Simulation summary

MS-B86bl run on GaSn2Sb(110) slab (I-42d), slab thickness = 9.0 Å (remark: doubtful) finished: density of states within about 0.2 eV of the Fermi energy = 0.172 states/eV per atom
OFR2 run on Pt5Zn3 (Cmmm), Hg-for-Zn substitution (next to 8 Pt and 4 Zn), dopant: Hg, 8.33% finished: density of states within about 0.4 eV of the Fermi energy = 0.529 states/eV per atom
LDA run on chalcopyrite CdSnP2, Na-for-Cd substitution, 1-in-10 replacement (remark: doubtful: it includes the strain energy of another functional's geometry) finished: substitution energy E_sub = 0.8 eV
r2SCAN run on Ta2Co (I4/mcm), Pb-for-Ta substitution, dopant: Pb, 6.25% finished: density of states within about 0.4 eV of the Fermi energy = 0.888 states/eV per atom
HSE12s run on Ca2Ir2InSn3(010) slab (Cm), slab thickness = 10.8 Å finished: WF = 4.1 eV
PBEsol run on TlIn4I5 (R-3m), neutral In on the I site (site 1 of 3), relative to the pure elements, supercell of 30 atoms finished: defect formation energy = 2.8 eV
HSE06 run on YbAl2Ge2, (0001) film, about 14 Å thick, with Cd for the outermost Al (remark: doubtful) finished: density of states within about 0.2 eV of the Fermi energy = 0.370 states/eV per atom
r2SCAN run on Y3RuO7 (C2221), Zr-for-Y substitution (6-fold site), 1-in-12 replacement (remark: not the ground state) finished: cell spin magnetic moment = 11 μ_B, maximum site-projected spin moment = 1.703 μ_B
HSE06 run on Cd2HgSSe2(11-20) slab (P3m1), slab thickness = 4.3 Å finished: theoretical bandgap = 2.5 eV
r2SCAN run on InGa3As3Sb (R3m), Sn-for-Ga substitution (site 1 of 3), 1-in-12 replacement finished: lattice parameter a = 4.202 Å, lattice constant c = 41.27 Å, average distance from the dopant site to its 4 nearest neighbors = 2.713 Å, relative change in mean atomic volume = 2.350 %
LDA run on KMo6S8 (R-3), Cl substituting for S (3-fold site), 1 in 16 finished: density of states within about 0.4 eV of the Fermi energy = 0.561 states/eV per atom
mBEEF run on Ta2Nb5(10-11) slab (R-3m), slab thickness = 7.9 Å (remark: doubtful: it includes the strain energy of another functional's geometry) finished: surface energy σ = 2.5 J m⁻²
SevenNet-0 (machine-learned potential) run on BiSb2GaSe6, neutral Se on the Sb site (6-fold site) in a sheet, relative to the pure elements, supercell of 20 atoms finished: defect formation energy = 0.7 eV
HSE03 run on LiLaSn2(100) slab (Cmcm), slab thickness = 11.3 Å finished: theoretical bandgap = 0.0 eV
PBEsol run on DyFe4Cu3O12 (Im-3) finished: lattice parameter a = 7.087 Å; vs experimental value: a = 7.314 Å (300 K, diffraction)
r2SCAN run on MnRu4Ir (Pm) finished: density of states within about 0.4 eV of the Fermi energy = 0.928 states/eV per atom, spin polarisation near the Fermi level = 8.64 %, maximum site-projected spin moment = 3.126 μ_B
PET-OMat-S (machine-learned potential) run on Mg14ZnGa (P-6m2), neutral interstitial H atom, relative to the pure elements, supercell of 48 atoms finished: defect formation energy = 0.3 eV
r2SCAN+SOC run on Y2CuZnAs2O2 (P-4m2), Ga-for-Zn substitution, 1-in-4 replacement finished: density of states within about 0.4 eV of the Fermi energy = 0.176 states/eV per atom
r2SCAN run on Sr2SnO4 (Cmce) finished: mean atomic volume = 15 Å^3/atom
r2SCAN run on ScPdAg (Cmcm) finished: theoretical bandgap = 0.0 eV
r2SCAN run on Zr3CuAl3Ge2 (P-62m), Si substituting for Ge, 1 in 6 finished: substitution energy E_sub = -0.1 eV
PBEsol+DMFT run on MnFeHfSi2(100) slab (I-4m2), slab thickness = 5.5 Å finished: maximum dynamically screened moment of a d shell in the paramagnetic state = 2.450 μ_B, largest instantaneous d-shell magnetic moment = 2.898 μ_B
r2SCAN run on Re3P4 (P-1), neutral Re monovacancy (6-fold site), 35-atom supercell finished: density of states within about 0.4 eV of the Fermi energy = 0.335 states/eV per atom
GAM run on FePd3Cu (Cmcm) finished: net magnetic moment μ = 0.8 Bohr magnetons per atom